Computed values

Ti2SiGe in Pmmm, orthorhombic (at p = 5 GPa) was studied in PBEsol, where its a-axis length equals 3.596 Å, its length of lattice vector b equals 3.745 Å, its length of lattice vector c equals 4.255 Å, its density equals 5.693 g/cm^3, its average nearest-neighbor distance ⟨d_NN⟩ equals 2.596 Å and its shortest Ti–neighbor distance in the first coordination shell equals 2.596 Å.

Within LDA, stishovite (silica) in P4_2/mnm, tetragonal (at p = 1.5 GPa) (remark: doubtful: it includes the strain energy of another functional's geometry) is found to have a H − H(Fd-3m) of -95.30 meV per atom.

K2SnBr6 (potassium hexabromostannate) in P2_1/c, monoclinic was studied in PBE, where its density equals 3.437 g/cm^3, its average nearest-neighbor distance ⟨d_NN⟩ equals 2.822 Å, its a-axis length equals 7.644 Å, its length of lattice vector b equals 7.988 Å, its length of lattice vector c equals 13.09 Å and its lattice angle β of the conventional cell equals 125.2 deg. Measurements on it find a = 7.435, b = 7.437 Å (single crystal, single-crystal X-ray diffraction, on the paper's own axes). Measurements on K2SnBr6 (phase not stated) find a density of 3.78 g/cm³.

Mg2PCl in R3m, rhombohedral was studied in GW (G0W0@PBEsol), where its calculated energy gap equals 1.16 eV.

Within MACE-MPA-0 (machine-learned potential), Sn3STe2 in I4/mmm, tetragonal is found to have a bulk elastic modulus of 41 GPa.

GeO2 (germanium dioxide) in C222_1, orthorhombic was studied in GLLB-SC (remark: doubtful), where its hole effective mass m_h* harmonically averaged over directions equals 4.721 m_0.

Within PBE, SnNi2Tb6 in Immm, orthorhombic is found to have an E_f of -0.40 eV/atom.

Within PBE, Hf3CrC2N2 in P4mm (+1% biaxial strain in the (001) plane) is found to have an out-of-plane strain ε_⊥ for the (001) orientation of -0.360 %.